DFT results

rev-vdW-DF2 gives scheelite strontium tungsten oxide (No. 88) an average volume per atom of 14.7 A^3/atom. vdW-DF2 gives Sn4As3 (R-3m) an average volume per atom of 30.5 A^3/atom. Experimentally, it has a volume of 24.76 Å³/atom (diffraction). rVV10 predicts that Ru2VGe (Fm-3m) has an average volume per atom of 14.0 A^3/atom. PBE0 predicts that AlCl3 (C2/m) has an average volume per atom of 26.0 A^3/atom. In the lab, it shows a volume of 22.09 Å³/atom (diffraction). r²SCAN gives monoclinic lanthanum orthophosphate an average volume per atom of 12.8 A^3/atom. Measurements on LaPO4 (P21/c) find a volume of 12.79 Å³/atom (diffraction). SCAN predicts that ytterbium orthophosphate (YbPO₄) (No. 141) has an average volume per atom of 11.4 A^3/atom. As measured, it has a volume of 11.52 Å³/atom (diffraction). r²SCANh predicts that C15 RbBi₂ has an average volume per atom of 37.3 A^3/atom. r²SCAN+D4 gives monoclinic NiP2 (C2/c) an average volume per atom of 14.5 A^3/atom. As measured, it has a volume of 14.50 Å³/atom (diffraction). optB86b-vdW predicts that ferroelectric strontium bismuth niobium oxide has an average volume per atom of 13.8 A^3/atom. In experiments on SrBi2Nb2O9 (Cmc21), the volume is 13.53 Å³/atom (diffraction). r²SCAN+rVV10 predicts that monoclinic thorium dicarbide has an average volume per atom of 15.5 A^3/atom. In the lab, it shows a volume of 14.69 Å³/atom (diffraction). optB86b-vdW gives YAu3 (Pmmn) an average volume per atom of 19.7 A^3/atom. RPBE predicts that TlInP2Se6 (P-1) (remark: it relaxed far from the starting structure) has an average volume per atom of 37.7 A^3/atom. In experiments on TlInP2Se6 (P-1), the volume is 26.06 Å³/atom (175 K, diffraction).